Calculated properties

CaScCuS₃ (space group Cmcm), point defect P_S (5-fold site), 1 in 18
functional: vdW-DF2
calculated largest energy gap near the Fermi level: 1.020 eV
calculated electronic gap between occupied and empty levels: 0.000 eV

MgZn₆O₇ (space group I-4m2), point defect Al_Zn (site 1 of 3), 8.33% Al
functional: DFT (r2SCAN)
calculated largest energy gap near the Fermi level: 1.045 eV
calculated electronic gap between occupied and empty levels: 0.000 eV

scheelite-type ScVO4 (space group I41/a), Cu substituting for V, 1 in 10
functional: DFT (r2SCAN)
remark: doubtful: the run may have ended in a false, metastable or unconverged electronic or spin state
calculated largest energy gap near the Fermi level: 1.741 eV
calculated electronic gap between occupied and empty levels: 0.312 eV
expt.: undoped ScVO4 (I41/amd): optical gap 3.49 eV (77 K, lowest band of the luminescence excitation spectrum)

ZnAlPS (space group R3m, rhombohedral), B at the Zn position, 1 in every 16 substituted
functional: DFT (LDA)
calculated largest energy gap near the Fermi level: 1.800 eV
calculated electronic gap between occupied and empty levels: 0.000 eV

Hg₂Mo₂O₇ (space group P-1), point defect Ag_Hg (site 2 of 2), 1 in 8
functional: DD-r2SCANH
remark: doubtful
calculated largest energy gap near the Fermi level: 1.575 eV

TaNbO₅ (space group C2), point defect N_O (site 1 of 6), 1 in 30
functional: DFT (r2SCAN)
calculated largest energy gap near the Fermi level: 1.757 eV
calculated electronic gap between occupied and empty levels: 1.757 eV

In₂Ga₅Sb₇ (space group P1)
functional: hybrid DFT (HSE06)
calculated largest energy gap near the Fermi level: 0.528 eV
calculated electronic gap between occupied and empty levels: 0.528 eV

tetragonal rutile tin dioxide, point defect Cd_Sn, 1 in 8
functional: AK13
remark: doubtful: the moment doesn't fit the electron count, so bands are partly filled on this k-mesh
calculated largest energy gap near the Fermi level: 1.481 eV
calculated electronic gap between occupied and empty levels: 0.000 eV
expt.: undoped SnO2 (rutile, P42/mnm): band gap 3.5 eV

Cd2B2O5 (space group P-1), Zn substituting for B (site 1 of 2), 1 in 8
functional: hybrid DFT (HSE06)
calculated largest energy gap near the Fermi level: 2.443 eV
calculated electronic gap between occupied and empty levels: 1.230 eV
M_tot per cell: 1 μ_B
maximum site-projected spin moment: 0.347 μ_B

HgZnSe2 (space group I-42d), Ga substituting for Zn, 1 in 8
functional: r2SCAN+D3(BJ)
calculated largest energy gap near the Fermi level: 0.389 eV
calculated electronic gap between occupied and empty levels: 0.000 eV

monoclinic sodium hydroxide, neutral point defect V_O, 24-atom cell
functional: PBEsol0
calculated largest energy gap near the Fermi level: 5.507 eV
calculated electronic gap between occupied and empty levels: 5.507 eV

Sc₂Zn₃O₆ (space group R3m), neutral point defect V_Zn (site 2 of 3), 44-atom cell
functional: hybrid DFT (HSE06)
calculated largest energy gap near the Fermi level: 2.328 eV
calculated electronic gap between occupied and empty levels: 1.145 eV
M_tot per cell: 2 μ_B
maximum site-projected spin moment: 0.602 μ_B

HfGeO₄ (hafnium germanate) (space group I4₁/a), point defect Te_Hf, 1 in 4
functional: DD-RSH-CAM
calculated largest energy gap near the Fermi level: 5.756 eV
calculated electronic gap between occupied and empty levels: 5.756 eV

Mg₂GeO₄ (magnesium orthogermanate) (space group Imma), point defect Ti_Ge, 1 in 4
functional: GW (G₀W₀@r2SCAN)
calculated largest energy gap near the Fermi level: 5.597 eV
calculated electronic gap between occupied and empty levels: 5.597 eV
expt.: Mg2GeO4 (spinel, Fd-3m): optical gap 5.1 eV (film, spectroscopic ellipsometry)

Ag₄TeO₄S (space group P2₁3)
functional: hybrid DFT (HSE06)
calculated largest energy gap near the Fermi level: 1.624 eV
calculated electronic gap between occupied and empty levels: 1.624 eV

Ba₂CaSnTe₄ (space group P2/m)
functional: hybrid DFT (HSE06)
calculated largest energy gap near the Fermi level: 2.124 eV
calculated electronic gap between occupied and empty levels: 2.124 eV